Calculated properties

molybdenum iron nickel nitride Mo₆Fe₃NiN₂ in #4, (110) slab
functional: PET-MAD
adsorption energy of intact NH₃ from a machine-learned potential, with geometries optimized by the same potential: -1.34 eV

MnHg₄Te₄S in #82
functional: r2SCAN+rVV10
crystal density: 7.29 g/cc
energy relative to competing phases: 114 meV per atom
cohesive energy: 2.19 eV/atom

lithium nickel cobalt oxide Li₃Ni₄CoO₈ in #12
functional: DFT (r2SCAN)
crystal density: 5.44 g/cc
energy relative to competing phases: 9 meV per atom
cohesive energy: 4.68 eV/atom
total density of states (TDOS) at E_F: 0.11 per eV per atom

ZrO2 in Pca21, interstitial Fe
functional: r2SCAN, against HSE06's band edges
donor ionization energy: 1.44 eV
acceptor level above the VBM: 4.19 eV
deepest defect level measured from the nearest band edge: 2.62 eV

hafnium rhodium carbide HfRh₃C in #221, (110) slab
functional: r2SCAN+rVV10
WF: 4.45 eV

silver magnesium aluminum selenide AgMg₂AlSe₄ in #121, start: HSE06
functional: G₀W₀@HSE06 with spin-orbit coupling
calculated bandgap energy: 3.65 eV

CaMg(AsO4)F in C2/c
functional: hybrid DFT (HSE06)
calculated bandgap energy: 6.37 eV

RhAsSe(100) in #198
functional: DFT (r2SCAN)
surface energy per unit area: 1.09 J/m^2

HgCd3Pb2 in R-3m, (01-15) surface
functional: DFT (r2SCAN)
remark: perhaps lowered by a distortion
surface energy per unit area: 0.32 J/m^2

antiperovskite InSc₃C in #221
functional: r2SCAN+rVV10
net magnetization: 0.00 Bohr magnetons per atom

ordered In₀.₅Ga₀.₅N in #33
functional: hybrid DFT (HSE06)
calculated smallest direct gap: 1.76 eV
calculated E_g (with SOC): 1.76 eV
observed: In0.5Ga0.5N (alloy, wurtzite, P63mc): band gap 1.75 eV (film, 295 K, optical absorption)

TaIr₃Al₂ intermetallic in #123
functional: DFT (r2SCAN)
net magnetization: 0.00 Bohr magnetons per atom

Rb2WSe4 in Pnma, (102) surface
functional: r2SCAN+rVV10
surface energy per unit area: 0.24 J/m^2

yttrium gallium oxide Y₃GaO in #63, (010) slab
functional: DFT (r2SCAN)
r2SCAN molecular adsorption energy of H₂: -0.37 eV

strontium vanadium oxide SrV₄O₁₀ in #2
functional: hybrid DFT (HSE06)
volume: 12.8 Å³/atom

Pd3Se2 in R32
functional: DFT (r2SCAN)
volume: 18.9 Å³/atom

FeZn₂ intermetallic in #63
functional: DFT (r2SCAN)
formation energy E_f of the most favorable swap defect between two different elements: 0.48 eV

calcium lead oxide CaPb₂₃O₂₄ in #38, (010) slab
functional: r2SCAN+rVV10
surface energy per unit area: 0.70 J/m^2

Mo₃Ni intermetallic in #223, (110) slab, spin polarization neglected
functional: DFT (r2SCAN)
surface energy per unit area: 3.08 J/m^2

Nb₃Sb₅O₁₅ in #30
functional: G₀W₀@r2SCAN
one-shot GW band gap: 3.34 eV

Ba₅Bi₃ intermetallic in #193
functional: DFT (r2SCAN)
crystal density: 6.03 g/cc
energy relative to competing phases: -37 meV per atom
cohesive energy: 3.28 eV/atom
observed: density 6.31 g/cm³ (Mn5Si3 type, X-ray diffraction)

Nb2ReOs in Fm-3m
functional: DFT (r2SCAN)
net magnetization: 0.00 Bohr magnetons per atom

gadolinium hafnium nitride GdHfN₂ in #166
functional: DFT (r2SCAN)
elastic shear modulus: 153 GPa
modulus of elasticity: 372 GPa

niobium nitride Nb₃N in #62, (111) slab
functional: DFT (LDA)
surface energy per unit area: 2.92 J/m^2